Simulation summary

formula & symmetry & case & functional & remark & result & measured \\
\hline
Ag4Cl3Br & I-42m & - & r2SCAN meta-GGA & - & lattice parameter a 6.051 Å; c-axis lattice parameter 12.10 Å; volumetric mass density 4.631 g cm⁻³; mean nearest-neighbour (NN) spacing 2.606 Å; distance from silver to the closest atom in its first coordination shell 2.592 Å; maximum first-shell bond length around silver 2.701 Å & - \\
wurtzite CdS & - & +0.5% uniaxial strain parallel to [1-100] & rSCAN & - & volume per atom 25.5 Å³ per atom & unstrained CdS (P63mc): volume 25.12 Å³/atom (diffraction) \\
TlRuSr2O6 & Fm-3m & - & WC & not the ground state & magnetization M 0.30 μB/atom & - \\
Pd2AgZn & P4/mmm & - & AM05 & - & average DOS within approximately ±0.2 eV of the Fermi level 0.243 states/eV per atom & - \\